Computed values

With DFT (PBEsol), we obtain for monoclinic ZrSi3O8 (Pm) an enthalpy of formation of -2.85 eV atom⁻¹.
Calculations on hexagonal Sc2InAlO6 (P-6m2) with DFT (PBEsol) yield an enthalpy of formation of -2.88 eV atom⁻¹.
Calculations on monoclinic PtNi3Ge4 (Pm) with PET-OMat-S (machine-learned potential) yield a modulus of rigidity (Hill average) of 47.45 GPa and an E_Hill of 127.1 GPa.
Calculations on Zr2N2S (P63/mmc) with DFT (r2SCAN) yield a theoretical minimum direct energy gap of 1.977 eV.
Calculations on orthorhombic Cd4V2O7 (Cmce) with PBE+U yield an enthalpy of formation of -1.67 eV atom⁻¹.
Calculations on rhombohedral InLiH2F2 (R3m) (at 8 GPa) with mBJ yield a theoretical minimum direct energy gap of 5.465 eV.
With DFT (PBEsol), we obtain for cubic iron palladium (Pm-3m) (remark: not the ground state; doubtful: it includes the strain energy of another functional's geometry) an enthalpy of formation of 0.10 eV atom⁻¹.
With PET-OMAD-S (machine-learned potential), we obtain for tetragonal InAl2 (I4/mmm) a modulus of rigidity (Hill average) of 10.87 GPa, an E_Hill of 30.65 GPa, a c11 of 87.33 GPa, a c12 of 42.65 GPa, a c13 of 47.50 GPa and a c33 of 65.72 GPa.
With DFT (PBE), we obtain for MgMnOSe (Pm) (+1% biaxial strain in the (010) plane) a d_max from Mg to its first coordination shell of 2.192 angstrom and a lattice strain Δd/d_0 of the (010) planes of -0.692 %.
In the lab, unstrained BiSCl (Pnma) shows a band gap of 1.89 eV (experimental value quoted from Springer Materials). Calculations on demicheleite-(Cl) (bismuth sulfochloride) (+4.5% uniaxial strain along [001]) with DFT-LDA yield a theoretical minimum direct energy gap of 1.823 eV.
Calculations on tetragonal Nb2CN (P4/mmm) (-0.5% biaxial strain in the (001) plane) with DFT (r2SCAN) yield a lattice strain Δd/d_0 of the (001) planes of 0.261 %.
Calculations on orthorhombic ZrTi3O8 (Immm) with revTPSS yield a CBM effective mass of 1.02 m_e.
Calculations on alpha-lithium nitride (+3% biaxial strain in the (10-10) plane) with DFT (PBEsol) yield a theoretical minimum direct energy gap of 1.053 eV.
With GFN1-xTB (tight binding), we obtain for monoclinic Si3C2 (Cm) (+1.6% uniaxial strain along [010]) a volume per atom of 13.3 Å^3/atom.
When AgZn (Pm-3m) is measured, the volume is 15.72 Å³/atom (diffraction). Calculations on rhombohedral AgZn (R-3m) with PBE+D3(BJ) yield a volume per atom of 15.5 Å^3/atom.
Calculations on Mg2CdZnO4 (P4/mmm) (+3% biaxial strain in the (001) plane, other dimensions held) with hybrid DFT (HSE06) yield a theoretical minimum direct energy gap of 3.427 eV.
Calculations on rhombohedral GaSc3O6 (R3) (+2% biaxial strain in the (0001) plane, other dimensions held) with rev-vdW-DF2 yield a CBM effective mass of 1.86 m_e.
With DFT (PBEsol), we obtain for trigonal HfCrO2 (P321) a volume per atom of 11.0 Å^3/atom.
With DFT (PBEsol), we obtain for CaCu3Ti4O12 (Im-3) (+1.5% biaxial strain in the (001) plane) a net magnetic moment μ of 0.15 μ_B/atom.
Calculations on GaB2N2P (P3m1) with DFT (PBE) yield a volume per atom of 10.0 Å^3/atom.
Calculations on cubic PtCuGa (F-43m) with DFT (PBEsol) yield a volume per atom of 15.5 Å^3/atom.
When CsAu (Pm-3m) is measured, a = 4.263 Å (CsCl type) and the density is 7.065 g/cm³ (CsCl type). Calculations on CsCl-type CsAu (Pm-3m) with DFT (PBE) yield a lattice parameter a of 4.372 angstrom, a crystal density of 6.556 g/cc, an avg. NN distance r_NN of 3.786 angstrom, a shortest Cs nearest-neighbour distance of 3.786 angstrom and a d_max from Cs to its first coordination shell of 3.786 angstrom.
As measured, ZrN (Fm-3m) has a volume of 11.99 Å³/atom (diffraction). With DFT-LDA, we obtain for rock salt zirconium nitride a volume per atom of 11.5 Å^3/atom.
With DFT (PBEsol), we obtain for rhombohedral Ga3AlAsSb3 (R3m) (+1.5% biaxial strain in the (0001) plane) a lattice parameter a of 4.315 angstrom, a cell parameter along the c axis of 41.27 angstrom, a crystal density of 5.063 g/cc, an avg. NN distance r_NN of 2.592 angstrom, a shortest Ga nearest-neighbour distance of 2.471 angstrom and a d_max from Ga to its first coordination shell of 2.644 angstrom.